Computed values

When Mg12Zn11SnSe24 [Pm] is calculated with HSEsol, the atomic volume is 24.5 Å³/atom.
In the lab, CdBi2O4 (I41/amd) shows a volume of 17.49 Å³/atom (293 K, diffraction). We ran r²SCAN on CdBi2O4 [P2/c] and found that its atomic volume is 17.6 Å³/atom.
We ran r2SCAN+rVV10 on RuSi2 [Cmce] and found that its G is 125 GPa and its elastic modulus is 311 GPa.
When SnBiSe2I [Pnma] is calculated with r2SCAN+rVV10, the mass per unit volume is 6.30 g/cm³, the energy above the convex hull of competing phases is 31 meV per atom and the cohesive energy Ec is 3.03 eV/atom.
We ran PBEsol on Al3Fe2 [I4/mmm] and found that its surface energy of the most stable facet and termination is 1.28 J/m² and its work function of the most stable termination of the lowest-energy surface is 3.24 eV.
We ran r2SCAN+rVV10 on Sn3IrS [P4/nmm] and found that its enthalpy of formation is -0.28 eV/atom.
When MnCd15Cu32O64 [I-4] is calculated with r2SCAN+U, the mass per unit volume is 6.70 g/cm³ and the energy above the convex hull of competing phases is 18 meV per atom.
We ran r2SCAN+rVV10 on InGe6Se8 [R-3] and found that its bulk modulus is 29 GPa.
We ran RPA, on RPBE's structures on the (010) facet of Cr2VC [Cmcm] and found that its CO adsorption energy E_ads calculated within the random-phase approximation (RPA) is -2.29 eV.
When NiSeO4 (nickel selenate) [Cmcm] is calculated with r2SCAN+U+rVV10, the bulk modulus is 89 GPa.
We ran r²SCAN on Hf at infinite dilution in Sn2Co21B6 [Fm-3m] and found that its Hf solution enthalpy is -2.05 eV, its enthalpy of solution of Hf at saturation is 0.01 eV and its lattice volume change per dissolved hafnium atom is 1.3 Å3.
We ran r²SCAN on IrRh5Hf4 [C2/m] and found that its bulk modulus is 212 GPa.
When Mg4TeSe2S [Pmn21] (ion: Mn2+, site: Mg) is calculated with r2SCAN+U, scaled to measurement, the photoluminescence (PL) emission energy of divalent manganese from r2SCAN with a Hubbard U correction is 2.297 eV.
We ran r²SCAN on the (102) facet of In3Pd12Ta [I4/mmm] and found that its E_vac − EF is 4.74 eV.
We ran HSE06 on TiLi2Cs2O4 [P-1] and found that its computed minimum vertical gap between the valence and conduction bands is 5.70 eV and its computed band gap including spin-orbit coupling is 5.58 eV.
We ran r²SCAN on Cu3NiTi8 [P4/mmm] and found that its enthalpy of formation is -0.16 eV/atom.
When CoRh2O4 (cobalt rhodite) [Fd-3m] is calculated with PBE0, the computed minimum vertical gap between the valence and conduction bands is 3.50 eV, the mass per unit volume is 7.12 g/cm³ and the energy above the convex hull of competing phases is -94 meV per atom.
We ran r2SCAN+rVV10 on Nb5S8 [P312] (remark: the magnetic order is undecided) and found that its total magnetic moment per atom is 0.03 μ_B/atom.
When NaSi (sodium silicide) [C2/c] is calculated with r²SCAN, the computed E_gap is 1.50 eV.
We ran r²SCAN on TaCoNi2 [Amm2] and found that its total magnetic moment per atom is 0.00 μ_B/atom.
We ran r²SCAN on YLa3O6 [R-3] and found that its electron DOS mass is 0.61 m_e, its DOS effective mass md* for holes is 16.70 m_e, its minimum interband spacing to the next-higher band over near-edge electron states is 0.54 eV, its minimum directional electron effective mass is 0.57 m_e, its effective electron mass mn* in the direction of largest mass is 0.66 m_e and its magnitude of the exchange splitting of the conduction band edge is 0.00 eV.
We ran LDA on Nb3HfC4 [Pm-3m] (rich: C) and found that its surface energy of the most stable facet and termination in the C-rich limit is 1.93 J/m² and its work function of the most stable termination of the lowest-energy surface in the C-rich limit is 3.80 eV.
We ran HSE06 on CuBa2O2Br [R-3m] and found that its computed minimum vertical gap between the valence and conduction bands is 3.82 eV and its computed band gap including spin-orbit coupling is 3.80 eV.
We ran DD-RSH-CAM with spin-orbit coupling on Ta4Ba5O15 [P-3m1] and found that its computed difference between the lowest direct and fundamental band gaps (E_dir − Eg) in DD-RSH-CAM is 0.00 eV.
We ran r²SCAN on Pd2Ni [I4/mmm] and found that its atomic volume is 13.6 Å³/atom.
When InSn2Br5 [I4/mcm] is calculated with r2SCAN+rVV10, the mass per unit volume is 5.12 g/cm³, the energy above the convex hull of competing phases is 0 meV per atom and the cohesive energy Ec is 2.94 eV/atom.
When a dilute Ag solute in Ta5Mo4Fe [P4/mmm] is calculated with r²SCAN, the Ag solution enthalpy is 1.26 eV, the enthalpy of solution of Ag at saturation is 1.26 eV and the lattice volume change per dissolved silver atom is 1.9 Å3.
We ran PBEsol on the (001) facet of Nb14S5 [Pnma] and found that its surface energy σ is 2.01 J/m².
When the (100) facet of BeCdS2 [Pna21] is calculated with r2SCAN+rVV10, the ionization potential (IP) is 6.45 eV.
We ran r²SCAN on CoW [P63/mmc] and found that its atomic volume is 12.9 Å³/atom.
We ran r2SCAN+U on Ge2VO6 [C2/c] and found that its O vacancy formation energy E_vac at the surface is 3.40 eV.
When NiTa4Ge [P4/mcc] is calculated with r²SCAN, the bulk modulus is 222 GPa.